{"compound": "HfTi3N4", "space_group": "R-3m, no. 166", "method": "GFN1-xTB (tight binding)", "volume per atom [A^3/atom]": 9.4}
{"compound": "FePt2Ni5", "space_group": "P4/mmm, no. 123", "system": "-0.75% biaxial strain in the (001) plane", "method": "GGA-PBEsol", "volume per atom [A^3/atom]": 11.7}
{"compound": "NbWS3Se", "space_group": "P3m1, no. 156", "system": "-0.8% biaxial strain in the (0001) plane", "method": "GFN1-xTB (tight binding)", "volume per atom [A^3/atom]": 16.8}
{"compound": "MgZnGe2O6", "space_group": "R3, no. 146", "system": "+1.2% uniaxial strain along [11-20]", "method": "MACE-MPA-0 (machine-learned potential)", "volume per atom [A^3/atom]": 10.3}
{"compound": "zinc-blende gallium monoarsenide", "system": "+3% biaxial strain in the (001) plane", "method": "GFN1-xTB (tight binding)", "volume per atom [A^3/atom]": 24.7, "lab value": "unstrained GaAs (F-43m): volume 22.59 Å³/atom (diffraction)"}
{"compound": "B2 ruthenium monosilicide", "method": "MACE-MPA-0 (machine-learned potential)", "volume per atom [A^3/atom]": 12.6}
{"compound": "Ba2SrTi3O9", "space_group": "Pmm2, no. 25", "system": "+2% uniaxial strain along [010]", "method": "r²SCAN", "volume per atom [A^3/atom]": 12.7}
{"compound": "Ca2SnSb", "space_group": "Amm2", "system": "+2.4% biaxial strain in the (010) plane", "method": "GGA-PBEsol", "volume per atom [A^3/atom]": 29.9}
{"compound": "MoCrC2", "space_group": "P-3m1, no. 164", "method": "GGA-PBEsol", "volume per atom [A^3/atom]": 9.3}
{"compound": "GeSnO2", "space_group": "Pmm2, no. 25", "method": "rev-vdW-DF2", "volume per atom [A^3/atom]": 16.1}
{"compound": "simple cubic elemental antimony", "system": "at 3 GPa", "method": "LDA+SOC", "volume per atom [A^3/atom]": 27.2, "lab value": "Sb (Pm-3m) at ambient pressure: volume 31.55 Å³/atom (diffraction)"}
{"compound": "grattarolaite (Fe3PO7)", "system": "-2.4% biaxial strain in the (0001) plane", "method": "PET-OMat-S (machine-learned potential)", "remark": "not the ground state", "volume per atom [A^3/atom]": 11.8, "lab value": "unstrained Fe3PO7 (R3m): volume 11.54 Å³/atom (diffraction)"}
{"compound": "cubic lead(II) titanate", "space_group": "Pm-3m, no. 221", "method": "r²SCAN", "volume per atom [A^3/atom]": 12.2, "lab value": "PbTiO3 (P4mm): volume 12.62 Å³/atom (298 K, diffraction)"}
{"compound": "EuAu3In3", "space_group": "Pmmn", "method": "PBE+U", "volume per atom [A^3/atom]": 24.2}
{"compound": "MgSnP2", "space_group": "Ima2, no. 46", "method": "GGA-PBEsol", "volume per atom [A^3/atom]": 21.1}
{"compound": "Nb2SSe3", "space_group": "P3m1", "method": "DFT-LDA", "volume per atom [A^3/atom]": 20.5}
{"compound": "TiO2 (titanium(IV) oxide)", "space_group": "P3_221, no. 154", "method": "Buckingham (force field)", "volume per atom [A^3/atom]": 21.4, "lab value": "TiO2 (P42/mnm): volume 10.41 Å³/atom (diffraction)"}
{"compound": "TiWO5", "space_group": "I4mm", "system": "at 4 GPa", "method": "vdW-DF-cx", "volume per atom [A^3/atom]": 17.0}
{"compound": "ScGaO3", "space_group": "R3c, no. 161", "method": "PET-OMat-S (machine-learned potential)", "volume per atom [A^3/atom]": 11.0}
{"compound": "NaMnF4", "space_group": "Cmmm", "method": "GGA-PBEsol", "volume per atom [A^3/atom]": 12.8, "lab value": "NaMnF4 (P21/c): volume 12.81 Å³/atom (diffraction)"}
{"compound": "SnSi2CGe2", "space_group": "P3m1, no. 156", "method": "GGA-PBE", "volume per atom [A^3/atom]": 20.2}
{"compound": "Ti2WMoSi4", "space_group": "Pmm2", "method": "MACE-MPA-0 (machine-learned potential)", "remark": "doubtful: it relaxed to a cell whose proportions differ from the given one's by over 8%", "volume per atom [A^3/atom]": 14.4}
{"compound": "WTi3Si3Ge", "space_group": "Pm, no. 6", "system": "+2.4% biaxial strain in the (001) plane", "method": "GGA-PBE", "volume per atom [A^3/atom]": 15.7}
{"compound": "HfTiSi2", "space_group": "P21/m", "system": "-1% uniaxial strain along [010]", "method": "DFT-LDA", "volume per atom [A^3/atom]": 15.3}